1. monoclinic ordered CoGe₀.₂₅Si₀.₇₅ [P2₁]: DFT-PBEsol cell volume per atom 10.9 Å^3/atom
2. tetragonal NaTaO3 [P4/mbm]: DFT-PBEsol cell volume per atom 11.9 Å^3/atom; vs experiment: NaTaO3 (Pnma): volume 11.74 Å³/atom (diffraction)
3. tetragonal HfZr₂O₆ [I4/mmm]: SevenNet-l3i5 (machine-learned potential) cell volume per atom 11.2 Å^3/atom
4. monoclinic ordered Ge₂.₅Sn₀.₅N₄ [Pm], (100) plane strained biaxially by +0.5%: PET-OMat-S (machine-learned potential) cell volume per atom 13.5 Å^3/atom
5. hexagonal diamond Sn [P6₃/mmc], (112̄0) plane strained biaxially by -2%: DFT-PBEsol cell volume per atom 34.0 Å^3/atom; vs experiment: unstrained Sn (I41/amd): volume 27.06 Å³/atom (298 K, diffraction)
6. orthorhombic Co₄NbTi [Pmma], (010) plane strained biaxially by +0.8%: PET-OMat-S (machine-learned potential) cell volume per atom 12.6 Å^3/atom
7. cubic ScGe [Fm3̄m]: PET-MAD-S 1.6 (machine-learned potential) cell volume per atom 21.1 Å^3/atom
8. trigonal Ta₂HfCN₂ [P3̄m1]: MACE-MPA-0 (machine-learned potential) cell volume per atom 11.2 Å^3/atom
9. hexagonal GaTi₆BSb [P6̄]: DFT-PBE cell volume per atom 16.1 Å^3/atom
10. GeNiSi [F-43m], +2% biaxial strain in the (001) plane: RPBE cell volume per atom 15.2 Å^3/atom
11. YAlO3 [R-3c]: DFT-PBEsol cell volume per atom 10.0 Å^3/atom; vs experiment: YAlO3 (P63/mmc): volume 12.34 Å³/atom (diffraction)
12. trigonal ordered Ga₀.₅Al₀.₅N [P3m1]: SevenNet-l3i5+D3(BJ) (machine-learned potential) cell volume per atom 10.9 Å^3/atom
13. hexagonal La₅Ge₃ [P6₃/mcm]: SevenNet-l3i5 (machine-learned potential) cell volume per atom 30.8 Å^3/atom
14. tetragonal NiCoK₂F₆ [P4/mmm], (001) plane strained biaxially by -0.5%: DFT-PBEsol (remark: doubtful: the run may have ended in a false, metastable or unconverged electronic or spin state) cell volume per atom 12.8 Å^3/atom
15. rhombohedral Zn₄MgS₄Se [R3m], uniaxial strain ε = -0.75% along [11̄00]: DFT (LDA) cell volume per atom 19.8 Å^3/atom
16. tetragonal CuZrTi [I4mm]: DFT-r2SCAN cell volume per atom 17.2 Å^3/atom